DFT results

When As3B7P2Sb2 (R3m, rhombohedral) (biaxially strained by +1.2% in the (11-20) plane) is calculated with DFT (r2SCAN), the lattice constant a is 3.461 Å, the lattice constant c is 59.69 Å, the density is 4.911 g/cm³, the mean distance to the nearest neighbour is 2.062 Å, the shortest distance from Sb to its first shell of neighbours is 2.170 Å and the longest distance from Sb to its first shell of neighbours is 2.318 Å.
We ran hybrid DFT (HSE06) on AuAg4 (I4/m) (at 10 GPa) and found that its calculated band gap is 0.0 eV.
We ran PBEsol on HSE06 bands+SOC on 2H-MoTe2 (biaxially strained by +1% in the (0001) plane) (remark: doubtful) and found that its electron mobility at 300 K (mean over directions) is 69.69 cm²/(V s), its electron mobility at 300 K (in the strained plane, on average) is 92.22 cm²/(V s) and its electron mobility at 300 K (normal to the strained plane) is 24.63 cm²/(V s).
We ran DFT (PBEsol) on alpha-Ga2O3 (R-3c) (+3% biaxial strain in the (10-10) plane) (remark: without LO-TO splitting) and found that its highest zone-center phonon frequency is 642 cm⁻¹. In the lab, Ga2O3 (corundum, R-3c) shows a highest zone-centre phonon of 686.7 cm⁻¹ (film, Raman scattering).
When Br5Cs4Tl (I4, tetragonal) (biaxially strained by -0.5% in the (001) plane) is calculated with hybrid DFT (HSE06), the calculated smallest direct gap is 4.854 eV.
When Mg6SnZn (Amm2, orthorhombic) is calculated with r²SCAN+SOC, the density of states within about 0.2 eV of the Fermi level is 0.347 states/eV per atom.
We ran GFN1-xTB (tight binding) on Ge7Si (P-4m2, tetragonal) (remark: doubtful: the gap is so narrow that the bands may be crossed or inverted) and found that its calculated band gap is 0.1 eV.
We ran DFT (r2SCAN) on Be3HgTe6Zn2 (P3m1, trigonal) and found that its volume is 27 Å³ per atom.
When Sr2AsBr (R-3m) is calculated with PET-OMAD-S (machine-learned potential), the lowest optical phonon at the zone centre (negative if imaginary) is 66.18 cm⁻¹.
When Ba2O5W (Pnma, orthorhombic) (ε_[100] = +2.4%, uniaxial) is calculated with DFT (r2SCAN), the lattice constant a is 7.600 Å, the lattice constant b is 5.722 Å, the lattice constant c is 11.44 Å, the density is 7.192 g/cm³, the mean distance to the nearest neighbour is 2.095 Å and the shortest distance from W to its first shell of neighbours is 1.832 Å. Measurements on Ba2O5W (Pnma) find a = 7.383, b = 5.714, c = 11.47 Å (single crystal, single-crystal X-ray diffraction, on the paper's own axes).
When SbInSe3 (P21/m) is calculated with DFT-LDA, the formation energy is -0.4 eV per atom.
When HgMg3S4 (P-43m, cubic) (pressure: 2 GPa) is calculated with evGW@r²SCAN, the calculated band gap is 4.0 eV.
We ran PET-OMat-S (machine-learned potential) on Mn2C (I4/mcm) and found that its volume is 9 Å³ per atom.
When GaRhTi (P63/mmc, hexagonal) is calculated with DFT (PBEsol) (remark: without LO-TO splitting), the highest zone-center phonon frequency is 309 cm⁻¹.
We ran DFT (PBEsol) on Br6Ge2KTl (R3, rhombohedral) and found that its elastic constant C13 is 5.43 GPa, its elastic constant C33 is 10.58 GPa, its elastic constant C44 is 8.52 GPa, its Poisson's ratio (Hill average) is 0.242, its longitudinal speed of sound in a polycrystal is 1.942 km/s and its transverse speed of sound in a polycrystal is 1.132 km/s.
When L12 GeMn3 (Pm-3m, cubic) is calculated with DFT (r2SCAN), the lattice constant a is 3.784 Å, the density is 7.279 g/cm³ and the mean distance to the nearest neighbour is 2.675 Å. When it is measured, a = 3.802 Å (powder, X-ray Rietveld refinement).
When GeSe6SiZn2 (R3, rhombohedral) is calculated with HSE06+D3(BJ), the volume is 21 Å³ per atom.
We ran hybrid DFT (HSE06) on cubic AsB (F-43m, cubic) and found that its calculated smallest direct gap is 4.126 eV. Measurements on it find a smallest direct gap of 4.12 eV (zinc blende, 300 K, spectroscopic ellipsometry).
We ran r²SCAN+SOC on In2NbZn (P4/mmm, tetragonal) and found that its calculated band gap is 0.0 eV.
When Rh2RuZn (Cmmm, orthorhombic) is calculated with DFT (r2SCAN), the lowest optical phonon at the zone centre (negative if imaginary) is 47.68 cm⁻¹.
When CsKRb2Mg4Sb4 (I4mm) is calculated with DFT (r2SCAN), the volume is 34 Å³ per atom.
When Al4N3P (P-43m, cubic) (biaxially strained by +1.5% in the (001) plane) is calculated with PET-MAD-S 1.6 (machine-learned potential), the mean lattice thermal conductivity at 300 K is 82.21 W/(m K), the lattice thermal conductivity across the c axis at 300 K is 83.05 W/(m K), the lattice thermal conductivity along the c axis at 300 K is 80.51 W/(m K) and the mean lattice thermal conductivity at 300 K with a single isotope of each element is 82.23 W/(m K).
We ran SG4 on BrCdLaO2 (I4mm, tetragonal) and found that its calculated band gap is 1.3 eV.
When HgPtTi (P4/nmm, tetragonal) is calculated with DFT (r2SCAN), the density of states within about 0.2 eV of the Fermi level is 0.795 states/eV per atom.